DFT results

crystal; space group; system; theory; remark; result; observed
rhombohedral Ba3SiS4O; R3m; -; DFT (PBEsol); -; static k value 12; -
rhombohedral B5Bi2As2Sb; R3m; -; DFT (LDA); -; electron effective mass 0.30 m₀; -
YInO3; Pnma; +1.6% biaxial strain in the (010) plane; DD-r2SCANH; -; theoretical energy band gap 5.2 eV; unstrained YInO3 (P63cm): band gap 3.8 eV (powder, diffuse reflectance edge)
Cd2GeSiN4; I-4; -; DFT (r2SCAN); -; electron effective mass 0.22 m₀; -
monoclinic YAuLi; Cm; -; DFT (PBEsol); -; volume 20 Å³/atom; -
hexagonal Hf5TiS6; P-62m; -1% isotropic strain within the (0001) plane; DFT (r2SCAN); -; "lattice constant a 5.794 Å; c-axis lattice parameter 6.840 Å; crystal density 9.458 g/cm³; mean NN distance 2.563 Å; smallest first-neighbour distance of sulfur 2.546 Å; longest S bond length in the first coordination shell 2.605 Å"; -
trigonal Mo3TiC2Ge2; P3m1; using the Nb3TiC2Ge2 cell parameters; HSE03; doubtful; average DOS within approximately ±0.2 eV of the Fermi level 0.382 states/eV per atom; -
Cr2Ni; Fmmm; -; AM05; -; volume 11 Å³/atom; -
SrAg2GaSn; Imm2; -; r2SCAN+D3(BJ); -; volume 23 Å³/atom; -
beta-strontium carbodiimide; R-3m; -; DFT (r2SCAN); -; B0 63 GPa; -
B2 TiCo; -; (110) plane strained biaxially by +3%, remaining dimensions unchanged; DFT (r2SCAN); -; "average DOS within approximately ±0.2 eV of the Fermi level 0.575 states/eV per atom; Fermi-surface average of vF 4.092 10⁵ m/s; electron spin polarization in an energy window around EF 64.33 %; maximum atom-resolved spin moment 1.496 μB; ΔE vs. the undeformed cell 26.31 meV atom⁻¹; mean in-plane stress σ∥ (positive = tensile) 9.762 GPa"; -
monoclinic KC2N2Br; C2/m; -; TASK; doubtful; direction-averaged hole mass mh (harmonic mean) 2.683 m₀; -
tetragonal Ca2ZnSnN; P4/mmm; -; r2SCAN+D3(BJ); -; theoretical energy band gap 0.0 eV; -
trigonal Sn3Cd2HgTe6; P3m1; -; r2SCAN+SOC; -; theoretical smallest valence-to-conduction band gap at the same k-point 0.362 eV; -
tetragonal SrHgIn2Ge; I4mm; -; BEEF-vdW; doubtful; average DOS within approximately ±0.2 eV of the Fermi level 0.364 states/eV per atom; -
MgZn2In2Se6; P1; -; hybrid DFT (HSE06); -; longest Zn bond length in the first coordination shell 2.559 Å; -
Ni4N; Pm-3m; -2.4% biaxial strain in the (001) plane, other dimensions held; DFT (LDA); -; "average DOS within approximately ±0.2 eV of the Fermi level 1.538 states/eV per atom; electron spin polarization in an energy window around EF -24.37 %; maximum atom-resolved spin moment 0.503 μB; ΔE vs. the undeformed cell 23.33 meV atom⁻¹; mean in-plane stress σ∥ (positive = tensile) -17.02 GPa"; -
triclinic Cs2KRbAgAuP2; P1; -; DFT (PBEsol); doubtful; static k value 13; -
tetragonal Pd4Ni; I4/mmm; -; DFT (r2SCAN); -; "transverse wave speed cT in a polycrystalline solid 2.382 km s⁻¹; Debye temperature derived from elastic moduli 329.4 K"; -
tetragonal TiZn2Ga; P4/mmm; using the VZn2Ga cell parameters; DFT (PBEsol); -; "lowest q = 0 optical phonon frequency ν_opt (minus sign if imaginary) 164.8 1/cm; basal-plane resistivity due to electron-phonon scattering at 300 K 7.652 μΩ cm; c-axis electron-phonon resistivity at 300 K 10.22 μΩ cm; electron-phonon coupling strength λ 0.152; electron mean free path (EMFP) at 300 K 17.96 nm"; -
rhombohedral ordered BeMgSe1.5Te0.5; R3m; -; DFT (PBEsol); -; lowest q = 0 optical phonon frequency ν_opt (minus sign if imaginary) 21.49 1/cm; -
tetragonal ordered Sr0.25Ca0.75S; P4/mmm; -; PET-OMat-S (machine-learned potential); -; volume 25 Å³/atom; -
Mg2SiGeO6; C2/m; -; DFT (PBEsol); -; "Voigt–Reuss–Hill shear modulus 94.21 GPa; VRH-averaged elastic modulus E 242.9 GPa; maximum zone-centre vibrational frequency of the computational cell 765.9 1/cm; ΔE_mix vs. Cmcm MgSiO3 and Cmcm MgGeO3 9.163 meV atom⁻¹; polycrystalline Poisson's ratio ν (Hill average) 0.289; vL (polycrystal) 8.226 km s⁻¹"; -
monoclinic ordered Cs1.5Rb0.5CuP; Pm; (100) plane strained biaxially by -3.6%, remaining dimensions unchanged; hybrid DFT (HSE06); -; theoretical energy band gap 1.4 eV; -
In2Ga2S3Se; P3m1; -; PBEsol+D3(BJ); -; lowest q = 0 optical phonon frequency ν_opt (minus sign if imaginary) 22.36 1/cm; -
AuPS2; Pm; -; rev-vdW-DF2; -; B0 28 GPa; -
Ti4AuZnC2; P-6m2; -; DFT (PBEsol); -; "lowest q = 0 optical phonon frequency ν_opt (minus sign if imaginary) 59.61 1/cm; basal-plane resistivity due to electron-phonon scattering at 300 K 34.67 μΩ cm; c-axis electron-phonon resistivity at 300 K 111.7 μΩ cm; electron-phonon coupling strength λ 0.471; electron mean free path (EMFP) at 300 K 3.958 nm"; -
hexagonal AlZrSiN; P63mc; -; DFT (LDA); doubtful: it includes the strain energy of another functional's geometry; enthalpy of formation -0.6 eV/atom; -
trigonal HgMn3Se3Te; P3m1; -; hybrid DFT (HSE06); not the ground state; theoretical energy band gap 1.0 eV; -
ScTe; P-6m2; -; DFT (PBEsol); -; "in-plane ρλ product 11.39 10⁻¹⁶ Ω m²; out-of-plane (c-axis) ρλ product 13.59 10⁻¹⁶ Ω m²; energy per atom referenced to the NiAs-type structure 68.51 meV atom⁻¹"; -
triclinic MgGa2S3Te; P1; -; DFT (LDA); -; electron effective mass 0.21 m₀; -
tetragonal RuIrGa2; P4/mmm; -; hybrid DFT (HSE06); -; average DOS within approximately ±0.2 eV of the Fermi level 0.198 states/eV per atom; -